According to HSE06, a (001)-oriented surface of Ge3 Pd1 Sc3 (space group C2/m, no. 12) (12.3 Å thick layer) has a theoretical electronic band gap of 0.00 eV.
According to r2SCAN, a (010)-oriented surface of Ge3 Si1 (space group Pmc2₁, no. 26) (6.9 Å slab, dangling bonds saturated with H) has an electron affinity (EA) of 3.36 eV.
At the r2SCAN level, neutral antisite germanium on the palladium sublattice (site 1 of 3) in Ca2 Ge3 Pd4 Sc1 (space group P-4m2, no. 115) (relative to the pure elements, supercell of 30 atoms) shows an energy of formation of 1.12 eV.
At the HSE06 level, Zn substituting for In (site 3 of 3) in In3GaAs4 (space group P-4m2) (1 in 12) shows a theoretical largest energy gap near the Fermi level of 0.410 eV and a theoretical gap between the highest occupied and lowest unoccupied levels of 0.000 eV. Experiment gives undoped In3GaAs4 (alloy, F-43m) a band gap of 0.57 eV (13 K, photoluminescence).
According to PET-MAD-S 1.6 (machine-learned potential), a (11-20)-oriented surface of C2 Hf1 Sc3 Sn2 (space group P3m1, no. 156) (5.0 Å thick layer) has a surface energy of 1.76 J/m^2.
According to r2SCAN, lead substituting for germanium in A15 niobium-germanium (space group Pm-3n, no. 223) (1 of 8 replaced) has a length of lattice vector a of 5.174 Å, a mean dopant–neighbour distance over the 12 closest atoms of 2.978 Å and a change in cell volume per atom of 1.594 %.
According to HSE06, a (110)-oriented surface of Ag1 Cu9 (space group P4/m, no. 83) (12.2 Å thick layer) (remark: doubtful) has a DOS within ~0.2 eV of E_F of 0.220 states/eV per atom.
According to r2SCAN+SOC, the neutral nitrogen vacancy (site 1 of 3) in In5 N3 P2 (space group R3m, no. 160) (relative to the pure elements, supercell of 30 atoms) (remark: doubtful: it includes the strain energy of another functional's geometry) has an energy of formation of 1.47 eV.
At the HSE06 level, Mg3Au2Zn (space group P4/mmm) (remark: doubtful: it includes the strain energy of another functional's geometry) shows a formation energy per atom of -0.42 eV/atom.
According to HSE06, Na3PS4 (space group Pmn21) has a formation energy per atom of -0.94 eV/atom.
According to LDA, a (100)-oriented surface of Mo1 V6 (space group C2/m, no. 12) (17.8 Å thick layer) has an electron work function of 4.32 eV.
According to rev-vdW-DF2, a (100)-oriented surface of Ga2 Mg1 Pt1 Sr1 (space group Imm2, no. 44) (8.7 Å thick layer) has an electron work function of 3.77 eV.
At the PBEsol level, Ti substituting for Hf in HfNbWC3 (space group P3m1) (1 in 4) (remark: doubtful: the cells may differ in a second way, such as a distortion that only some of them made, so their differences needn't come from the stated change) shows an energy of substitution of 0.03 eV.
According to HSE06+D3(BJ), a freestanding sheet of Mo1 Se6 Ta1 W1 (space group Cm, no. 8) (1L nanosheet) (remark: doubtful: it includes the strain energy of another functional's geometry) has a formation energy per atom of -0.57 eV/atom.
According to PBEsol, titanium substituting for yttrium (8-fold site) in Ga1 Pd2 Y3 (space group P4/mmm, no. 123) (1 of 12 replaced) has a DOS within ~0.4 eV of E_F of 0.698 states/eV per atom.
According to LDA, a (001)-oriented surface of Co1 Mn1 Ni2 Pt2 (space group P2/m, no. 10) (12.7 Å thick layer) has a magnetic moment per atom of 1.16 μB per atom.
According to PBEsol, Ge2 Se1 Sn2 Te3 (space group Cm, no. 8) has a formation energy per atom of -0.22 eV/atom.
According to r2SCAN+SOC, niobium substituting for aluminum in Al12 Mo1 (space group Im-3, no. 204) (1 of 48 replaced) has a DOS within ~0.4 eV of E_F of 0.341 states/eV per atom.
According to HSE06, O6 Ru1 Sc1 Sr2 (space group C2/m, no. 12) (remark: not the ground state) has a theoretical largest energy gap near the Fermi level of 1.928 eV, a theoretical gap between the highest occupied and lowest unoccupied levels of 1.928 eV and a maximum site-projected spin moment of 2.147 Bohr magnetons. When O6 Ru1 Sc1 Sr2 (P21/c) is measured, the ordered moment is 1.97 μB (for Ru, 3 K, neutron powder diffraction).
According to MACE-MPA-0 (machine-learned potential), Zr3Ni4Si4 (space group Immm) has a bulk modulus of 168 GPa.
At the optB88-vdW level, a (100)-oriented surface of La1 Rh1 Si2 (space group P2₁/m, no. 11) (8.8 Å thick layer) (remark: doubtful: it includes the strain energy of another functional's geometry) shows a surface energy of 1.34 J/m^2.
According to PBEsol, a (110)-oriented surface of Mg1 N1 Ni1 (space group P4/mmm, no. 123) (13.2 Å thick layer) has a ⟨d_NN⟩ of 1.906 Å, a geometric slab thickness excluding atomic radii of 11.18 Å and a smallest interatomic separation of 1.770 Å.
According to LDA, Ag1 Ga1 Mg2 S2 Se2 (space group Fmm2, no. 42) has a median optical excitation energy of 5.587 eV and an energy of mixing ΔE_mix (reference states: Mg₂AgGaS₄ and Mg₂AgGaSe₄, both in space group I-42m) of 4.405 meV/atom.
At the LDA level, Hg1 S4 Zn3 (space group Pmn2₁, no. 31) shows a theoretical largest energy gap near the Fermi level of 1.315 eV and a theoretical gap between the highest occupied and lowest unoccupied levels of 1.315 eV.
According to r2SCAN, a (11-20)-oriented surface of Al2 Mg1 Pt4 Y1 (space group R-3m, no. 166) (6.4 Å thick layer) has a ⟨d_NN⟩ of 2.582 Å, a geometric slab thickness excluding atomic radii of 5.119 Å and a smallest interatomic separation of 2.489 Å.
According to r2SCAN+D3(BJ), a freestanding sheet of Br6 Hf1 Li2 (space group P-31m, no. 162) (2L) has a cleaving energy of 0.21 J/m^2.
At the PET-OMat-S (machine-learned potential) level, Al4 Ni1 Si2 Y2 (space group I4/mmm, no. 139) shows a lowest zone-center optical phonon frequency (negative if imaginary) of 92.83 cm⁻¹.
At the PET-OMat-S (machine-learned potential) level, neutral antisite ruthenium on the aluminum sublattice (8-fold site) in Al3 Co1 Ru2 (space group P4/nmm, no. 129) (relative to the pure elements, supercell of 24 atoms) shows an energy of formation of 2.00 eV.
According to HSE06, La2Sc2N2O3 (space group Cm) has a density ρ of 5.197 g/cc, a ⟨d_NN⟩ of 2.182 Å, a length of lattice vector a of 11.33 Å, a unit cell dimension b of 3.340 Å, a unit-cell edge length c of 8.919 Å and a β (conventional cell) of 122.9 °.
At the PBEsol level, neutral antisite gallium on the scandium sublattice in Cu1 Ga1 Hf1 Sc1 (space group F-43m, no. 216) (32 atoms per supercell) shows a DOS within ~0.4 eV of E_F of 0.737 states/eV per atom, a net spin magnetization integrated over the cell of 0.002 Bohr magnetons and a maximum site-projected spin moment of 0.000 Bohr magnetons.
At the r2SCAN level, Cd1 Te4 Zn3 (space group Pmm2, no. 25) shows a theoretical electronic band gap of 1.53 eV.
At the HSE06 level, Hg1 S3 Se1 Zn3 (space group Amm2, no. 38) shows a theoretical electronic band gap of 2.02 eV.